Computed values

Within PBEsol, Ti2Ga [P63/mmc] is found to have a lattice constant a of 4.475 Å, a lattice constant c of 5.387 Å, a density of 5.883 g/cm³, a mean distance to the nearest neighbour of 2.620 Å, a shortest distance from Ti to its first shell of neighbours of 2.584 Å and a longest distance from Ti to its first shell of neighbours of 2.913 Å. Experiment gives it a = 4.514 Å (B8_2 (Ni2In type)).
Within r²SCAN, cubic perovskite CsCaF₃ is found to have a lattice constant a of 4.526 Å, a density of 4.119 g/cm³ and a mean distance to the nearest neighbour of 2.450 Å. Measurements on it find a = 4.526 Å.
Within PBEsol, ZnSe (+1% biaxial strain parallel to (111)) is found to have a lattice constant a of 5.656 Å, a density of 5.300 g/cm³, a mean distance to the nearest neighbour of 2.441 Å, a shortest distance from Se to its first shell of neighbours of 2.441 Å, a longest distance from Se to its first shell of neighbours of 2.452 Å and a strain normal to the (111) plane of -0.653 %. In experiments on unstrained ZnSe (cF8, F-43m), a = 5.66 Å. In experiments on unstrained ZnSe (sphalerite, F-43m), the density is 5.28 g/cm³.
SrAlSiH [P3m1] was studied in PBEsol, where its lattice constant a equals 4.204 Å, its lattice constant c equals 4.788 Å, its density equals 3.256 g/cm³, its mean distance to the nearest neighbour equals 2.114 Å, its shortest distance from Al to its first shell of neighbours equals 1.762 Å and its longest distance from Al to its first shell of neighbours equals 1.762 Å. In the lab, it shows a = 4.214, c = 4.952 Å (powder).
Within PBEsol, Mo [Im-3m] (at 10 GPa) is found to have a lattice constant a of 3.095 Å, a density of 10.75 g/cm³, a mean distance to the nearest neighbour of 2.680 Å, a shortest distance from Mo to its first shell of neighbours of 2.680 Å, a longest distance from Mo to its first shell of neighbours of 2.680 Å and a change in volume of -3.250 %. Experiment gives Mo (bcc, Im-3m) at ambient pressure a = 3.14 Å (293 K). Experiment gives Mo (cubic, Im-3m) at ambient pressure a density of 10.2 g/cm³.
HfSiC2 [P-4m2] (+2% biaxial strain in the (001) plane) was studied in r²SCAN, where its lattice constant a equals 3.366 Å, its lattice constant c equals 4.706 Å, its density equals 7.181 g/cm³, its mean distance to the nearest neighbour equals 2.013 Å, its shortest distance from Si to its first shell of neighbours equals 1.969 Å and its longest distance from Si to its first shell of neighbours equals 1.969 Å.
Within PBEsol, L12 PtCu₃ is found to have a lattice constant a of 3.664 Å, a density of 13.03 g/cm³ and a mean distance to the nearest neighbour of 2.591 Å. Measurements on it find a = 3.68 Å (cP4).
NbVC [P3m1] was studied in r²SCAN, where its lattice constant a equals 3.017 Å, its lattice constant c equals 4.755 Å, its density equals 6.904 g/cm³ and its mean distance to the nearest neighbour equals 2.090 Å.
Within PBEsol, wurtzite AlN [P63mc] is found to have a lattice constant a of 3.114 Å, a lattice constant c of 4.988 Å, a density of 3.249 g/cm³ and a mean distance to the nearest neighbour of 1.892 Å. Experimentally, AlN (P63mc) has a = 3.11, c = 4.98 Å (2H) and a density of 3.26 g/cm³ (wurtzite, 300 K).
marcasite-type RuAs₂ (+2% biaxial strain parallel to (001)) was studied in PBEsol, where its lattice constant a equals 5.541 Å, its lattice constant b equals 6.295 Å, its lattice constant c equals 2.937 Å, its density equals 8.136 g/cm³, its mean distance to the nearest neighbour equals 2.481 Å and its shortest distance from Ru to its first shell of neighbours equals 2.481 Å. Experiment gives RuAs2 (Pnnm) a = 5.428, b = 6.183, c = 2.969 Å (diffraction, on the paper's own axes). Experiment gives unstrained RuAs2 (marcasite, Pnnm) a density of 8.25 g/cm³ (from X-ray cell).
Within r²SCAN, BaCO₃ [R3m] is found to have a lattice constant a of 5.366 Å, a density of 4.393 g/cm³, a mean distance to the nearest neighbour of 1.582 Å, a shortest distance from O to its first shell of neighbours of 1.294 Å and a longest distance from O to its first shell of neighbours of 1.294 Å. Experiment gives BaCO3 (Pnma) a density of 4.3 g/cm³ (synthetic).
cubic CdF₂ was studied in PBEsol, where its lattice constant a equals 5.396 Å, its density equals 6.358 g/cm³, its mean distance to the nearest neighbour equals 2.337 Å and its mean distance from Cd to its 8 nearest neighbours equals 2.337 Å. When CdF2 (Fm-3m) is measured, a = 5.393 Å (fluorite, 298 K) and the density is 6.33 g/cm³ (298 K).
w-BN [P6₃mc] (P = 9 GPa) was studied in PBEsol, where its lattice constant a equals 2.523 Å, its lattice constant c equals 4.175 Å, its density equals 3.580 g/cm³, its mean distance to the nearest neighbour equals 1.549 Å, its shortest distance from N to its first shell of neighbours equals 1.549 Å and its longest distance from N to its first shell of neighbours equals 1.563 Å. Experimentally, BN (w-BN, P63mc) at ambient pressure has a = 2.55, c = 4.213 Å (298 K, X-ray structural analysis). Experimentally, BN (wurtzite, P63mc) at ambient pressure has a density of 3.49 g/cm³ (296 K).
Within PBEsol, TiN (+1.6% uniaxial deformation along [111]) is found to have a lattice constant a of 4.215 Å, a density of 5.490 g/cm³, a mean distance to the nearest neighbour of 2.107 Å, a shortest distance from N to its first shell of neighbours of 2.107 Å, a longest distance from N to its first shell of neighbours of 2.107 Å and a mean transverse strain of -0.417 %. As measured, unstrained TiN (Fm-3m) has a = 4.23 Å and a density of 5.39 g/cm³.
Ga4PAs3 [P-43m] was studied in PBEsol, where its lattice constant a equals 5.606 Å, its density equals 5.040 g/cm³ and its mean distance to the nearest neighbour equals 2.405 Å.
Within r²SCAN, SrPd₂As₂ [I4/mmm] is found to have a lattice constant a of 4.396 Å, a lattice constant c of 10.32 Å, a density of 7.501 g/cm³ and a mean distance to the nearest neighbour of 2.716 Å. Experiment gives SrPd2As2 (I4/mmm) a = 4.383, c = 10.179 Å.
ZrSiO4 [I41/amd] (at 20 GPa) was studied in PBEsol, where its lattice constant a equals 6.432 Å, its lattice constant c equals 5.873 Å, its density equals 5.011 g/cm³, its mean distance to the nearest neighbour equals 1.678 Å, its shortest distance from Si to its first shell of neighbours equals 1.603 Å and its longest distance from Si to its first shell of neighbours equals 1.603 Å. Experimentally, ZrSiO4 (zircon, I41/amd) at ambient pressure has a = 6.604, c = 5.98 Å (natural). Experimentally, ZrSiO4 (α, I41/amd) at ambient pressure has a density of 4.7 g/cm³.
GaSb (P = 4 GPa) was studied in PBEsol, where its lattice constant a equals 5.979 Å, its density equals 5.950 g/cm³, its mean distance to the nearest neighbour equals 2.589 Å, its shortest distance from Sb to its first shell of neighbours equals 2.589 Å, its longest distance from Sb to its first shell of neighbours equals 2.589 Å and its change in volume equals -6.375 %. Experiment gives GaSb (F-43m) at ambient pressure a density of 5.62 g/cm³ (298 K). Experiment gives GaSb (zincblende, F-43m) at ambient pressure a = 6.12 Å (293 K).
Within PBEsol, LiBGeO₄ [I4̄] (-0.8% biaxial strain parallel to (001)) is found to have a lattice constant a of 4.476 Å, a lattice constant c of 6.957 Å, a density of 3.678 g/cm³, a mean distance to the nearest neighbour of 1.588 Å, a shortest distance from B to its first shell of neighbours of 1.476 Å and a longest distance from B to its first shell of neighbours of 1.476 Å. As measured, unstrained LiBGeO4 (I-4) has a = 4.508 Å (powder XRD).
rock-salt BaS (-0.75% biaxial strain parallel to (111)) was studied in PBEsol, where its lattice constant a equals 6.325 Å, its density equals 4.447 g/cm³, its mean distance to the nearest neighbour equals 3.162 Å, its shortest distance from Ba to its first shell of neighbours equals 3.162 Å, its longest distance from Ba to its first shell of neighbours equals 3.162 Å and its strain normal to the (111) plane equals 0.717 %. Experiment gives unstrained BaS (cubic, Fm-3m) a density of 4.25 g/cm³ (298 K). Experiment gives unstrained BaS (rocksalt, Fm-3m) a = 6.37 Å (298 K).
Within r²SCAN, ordered Ge₀.₇₅Si₀.₂₅ [P4̄m2] (+3% biaxial strain parallel to (001)) is found to have a lattice constant a of 4.087 Å, a lattice constant c of 5.482 Å, a density of 4.461 g/cm³, a mean distance to the nearest neighbour of 2.451 Å, a shortest distance from Ge to its first shell of neighbours of 2.442 Å and a longest distance from Ge to its first shell of neighbours of 2.479 Å.
Within PBEsol, B2 CoAl (P = 9 GPa) is found to have a lattice constant a of 2.783 Å, a density of 6.622 g/cm³, a mean distance to the nearest neighbour of 2.410 Å, a shortest distance from Al to its first shell of neighbours of 2.410 Å, a longest distance from Al to its first shell of neighbours of 2.410 Å and a change in volume of -4.106 %. In experiments on CoAl (CsCl type, Pm-3m) at ambient pressure, a = 2.86 Å. In experiments on CoAl (B2, Pm-3m) at ambient pressure, the density is 6.14 g/cm³ (from lattice parameters).
CaMg₂As₂ [P3̄m1] (P = 3 GPa) was studied in PBEsol, where its lattice constant a equals 4.274 Å, its lattice constant c equals 6.891 Å, its density equals 3.633 g/cm³, its mean distance to the nearest neighbour equals 2.681 Å, its shortest distance from As to its first shell of neighbours equals 2.605 Å and its longest distance from As to its first shell of neighbours equals 2.986 Å. In experiments on CaMg2As2 (Al2CaSi2 type, P-3m1) at ambient pressure, a = 4.34, c = 7.13 Å (X-ray diffraction) and the density is 3.4 g/cm³ (X-ray density).
Within r²SCAN, ordered Ga₀.₅Al₀.₅Sb [C222] is found to have a lattice constant a of 3.191 Å, a lattice constant b of 7.664 Å, a lattice constant c of 7.681 Å, a density of 6.015 g/cm³ and a mean distance to the nearest neighbour of 2.811 Å.
Within PBEsol, ordered In₀.₅Al₀.₅N [P3m1] is found to have a lattice constant a of 3.307 Å, a lattice constant c of 5.454 Å, a density of 5.459 g/cm³, a mean distance to the nearest neighbour of 1.954 Å, a shortest distance from N to its first shell of neighbours of 1.868 Å and a longest distance from N to its first shell of neighbours of 2.178 Å.
Within PBEsol, Ir (P = 4 GPa) is found to have a lattice constant a of 3.822 Å, a density of 22.88 g/cm³, a mean distance to the nearest neighbour of 2.702 Å, a shortest distance from Ir to its first shell of neighbours of 2.702 Å, a longest distance from Ir to its first shell of neighbours of 2.702 Å and a change in volume of -0.997 %. In the lab, Ir (Fm-3m) at ambient pressure shows a = 3.84 Å. In the lab, Ir (fcc, Fm-3m) at ambient pressure shows a density of 22.42 g/cm³ (293 K).
Within PBEsol, CuInTe₂ [I4̄2d] (P = 3 GPa) is found to have a lattice constant a of 6.080 Å, a lattice constant c of 12.17 Å, a density of 6.400 g/cm³, a mean distance to the nearest neighbour of 2.574 Å, a shortest distance from Cu to its first shell of neighbours of 2.509 Å and a longest distance from Cu to its first shell of neighbours of 2.509 Å. When CuInTe2 (I-42d) at ambient pressure is measured, a = 6.179, c = 12.36 Å. When CuInTe2 (chalcopyrite, I-42d) at ambient pressure is measured, the density is 6.1 g/cm³.
Within PBEsol, ordered Ga₀.₅Al₀.₅As [P3m1] (+2.4% uniaxial deformation along [0001]) is found to have a lattice constant a of 3.994 Å, a lattice constant c of 6.758 Å, a density of 4.385 g/cm³, a mean distance to the nearest neighbour of 2.466 Å, a shortest distance from As to its first shell of neighbours of 2.462 Å and a longest distance from As to its first shell of neighbours of 2.508 Å.
Within PBEsol, YPd₂Si₂ [I4/mmm] is found to have a lattice constant a of 4.095 Å, a lattice constant c of 9.921 Å, a density of 7.147 g/cm³ and a mean distance to the nearest neighbour of 2.525 Å. Experimentally, it has a = 4.128, c = 9.857 Å (powder, X-ray diffraction).
Within PBEsol, wurtzite ZnS (+1.6% uniaxial deformation along [0001]) is found to have a lattice constant a of 3.764 Å, a lattice constant c of 6.301 Å, a density of 4.186 g/cm³, a mean distance to the nearest neighbour of 2.321 Å, a shortest distance from Zn to its first shell of neighbours of 2.321 Å and a longest distance from Zn to its first shell of neighbours of 2.336 Å. In the lab, unstrained ZnS (wurtzite 2H, P63mc) shows a density of 4.09 g/cm³ (X-ray density). In the lab, unstrained ZnS (wurtzite, P63mc) shows a = 3.82, c = 6.26 Å (300 K).
Within PBEsol, ε-TiH₂ is found to have a lattice constant a of 3.177 Å, a lattice constant c of 4.135 Å, a density of 3.968 g/cm³, a mean distance to the nearest neighbour of 1.895 Å, a shortest distance from H to its first shell of neighbours of 1.895 Å and a longest distance from H to its first shell of neighbours of 2.247 Å. Experiment gives TiH2 (I4/mmm) a = 4.44 Å (ε, face-centred tetragonal, face-centred tetragonal cell, cathodically formed hydride layer) and a density of 3.9 g/cm³ (tetragonal).
TiSiC₂ [P3m1] (+2% uniaxial deformation along [11̄00]) was studied in r²SCAN, where its lattice constant a equals 3.283 Å, its lattice constant c equals 5.094 Å, its density equals 3.531 g/cm³, its mean distance to the nearest neighbour equals 1.917 Å, its shortest distance from Ti to its first shell of neighbours equals 1.975 Å and its longest distance from Ti to its first shell of neighbours equals 2.117 Å.